Simulation summary

| Compound | Symmetry | System | Theory | Remark | Highest Γ-point phonon frequency [cm⁻¹] | experiment |
|---|---|---|---|---|---|---|
| monoclinic ordered Ge0.25Si0.75 | P2/m, #10 | +2.4% (001) biaxial strain, out-of-plane dimension fixed | Tersoff (force field) | without LO-TO splitting | 498 | Ge0.25Si0.75 (diamond-type random alloy, Fd-3m): highest zone-centre phonon 502 cm⁻¹ (film, 300 K, Raman scattering) |